rhombohedral Ba2AuO2Cl in R-3m, neutral missing Ba atom, 42-atom cell, from the pure elements by MACE-MPA-0 (machine-learned potential) → E_f 5.56 eV
In2MnTeO8 in Cmmm, (100) surface, 9.9 Å film by DFT (r2SCAN) → workfunction 7.09 eV
trigonal ordered Al0.5Ga0.5N in P3m1, neutral missing Al atom (site 1 of 2), 32-atom cell by DFT (PBEsol) → maximum local spin moment 0.404 Bohr magnetons
hexagonal PtAg5(10-10) slab in P-62m, 4.3 Å film by hybrid DFT (HSE06) (remark: doubtful) → workfunction 4.31 eV
tetragonal Sr2SnO4 in P42/ncm by optB88-vdW → computed max. energy gap near EF 2.869 eV, computed energy of the lowest unoccupied state relative to the highest occupied state 2.869 eV [measured: Sr2SnO4 (Cmce): optical gap = 4.6 eV (roughly, at an unstated temperature, by optical absorption)]
hexagonal La2RhAs2(11-20) slab in P63/mmc, 8.5 Å film by EV93 → electronic density of states near the Fermi level (within about 0.2 eV) 0.698 states/eV per atom
rhombohedral KAgF6 in R-3m, Cd substitutional on Ag, 1 in 4 by hybrid DFT (HSE06) → computed max. energy gap near EF 0.909 eV, computed energy of the lowest unoccupied state relative to the highest occupied state 0.712 eV, total magnetization of the cell 3 Bohr magnetons, maximum local spin moment 0.417 Bohr magnetons
TiW2NbO8, thin (010)-oriented layer, about 10 Å thick (on the ordered crystal's own axes) by DFT (PBEsol) → cell length a 5.718 angstrom, b-axis length 6.735 angstrom, mean nearest-neighbour distance 1.955 angstrom, vertical height h between the lowest and highest atoms 9.978 angstrom
trigonal Ca2SF2(11-20) slab in P-3m1, 9.7 Å film by PET-MAD-S 1.6 (machine-learned potential) → surface energy per unit area 0.82 J m⁻²
double perovskite Ca2ScSbO6(010) slab, 11.3 Å film by MACE-MPA-0+D3(BJ) (machine-learned potential) → surface energy per unit area 1.67 J m⁻²
hexagonal CsY2TlSe4(11-20) slab in P-6m2, 10.3 Å film by hybrid DFT (HSE06) → computed VBM–CBM gap 2.52 eV
orthorhombic YAu3(001) slab in Pmmn, 10.2 Å film by MVS → workfunction 3.79 eV